{"compound": "Sc2YSrSi2S2", "space_group": "#59", "method": "DFT-r2SCAN", "surface energy of the lowest termination of the easiest face [J/m²]": 0.39, "work function of the lowest termination of the easiest face [eV]": 1.46}
{"compound": "(001)-oriented Bi2Au5Sb4 surface", "space_group": "#15", "method": "r2SCAN+D4", "work function [eV]": 4.52}
{"compound": "TaBiSrO4F2", "space_group": "#7", "method": "DFT-HSE06", "theoretical band gap [eV]": 5.05}
{"compound": "Co4Mn3Ge6", "space_group": "#35", "method": "RPBE", "remark": "on (001)", "double layer's capacitance in RPBE [μF/cm²]": 15.2, "potential of zero charge in RPBE [V]": -0.16}
{"compound": "Cs6Sb2Se7", "space_group": "P-1", "system": "(010) surface", "method": "HSE06, as a correction to r2SCAN+rVV10", "ionisation energy by HSE06 [eV]": 3.33, "electron affinity by HSE06 at the most stable face [eV]": 1.27}
{"compound": "(01-13)-oriented Th2O2S surface", "space_group": "#164", "method": "DFT-r2SCAN", "work function [eV]": 1.96}
{"compound": "TbCrSi", "space_group": "Pnma", "method": "DFT-r2SCAN", "remark": "4f moments left out", "largest atomic moment [μB]": 3.39, "magnetisation [T]": 0.00, "size of the spin polarisation at Fermi level [%]": 0.00, "lead of parallel spins over the best other order [meV per magnetic atom]": -187}
{"compound": "InSb", "space_group": "#164", "method": "r2SCAN+rVV10", "formation energy [eV/atom]": -0.15, "expt.": "InSb (F-43m): formation enthalpy -30.5 kJ/mol, or -0.158 eV/atom"}
{"compound": "WYO4", "space_group": "#13", "method": "DFT-r2SCAN", "formation energy [eV/atom]": -2.95}
{"compound": "GaBiO3", "space_group": "#36", "method": "DFT-r2SCAN", "volume [Å³/atom]": 12.9}
{"compound": "YLa3TlNa3Se8", "space_group": "#166", "method": "DFT-r2SCAN", "shear modulus [GPa]": 22, "Young's modulus [GPa]": 55}
{"compound": "Sn2Hf3O8", "space_group": "#14", "method": "DFT-r2SCAN", "formation energy [eV/atom]": -3.03}
{"compound": "(10-116)-oriented Bi6NiY5La2SrS2 surface", "space_group": "#160", "method": "RPBE", "adsorption energy of whole H2 in RPBE [eV]": -0.34}
{"compound": "Ti6Hf2C3N4", "space_group": "#212", "method": "DFT-r2SCAN", "volume [Å³/atom]": 11.1}
{"compound": "(001)-oriented Ta2CaO4 surface", "space_group": "#57", "method": "DFT-r2SCAN", "surface energy [J/m2]": 1.22}
{"compound": "TiO2", "space_group": "#12", "method": "DFT-r2SCAN", "shear modulus [GPa]": 44, "Young's modulus [GPa]": 114, "expt.": "TiO2 (rutile, P42/mnm): shear modulus 111 GPa; TiO2 (tetragonal): Young's modulus 280 GPa"}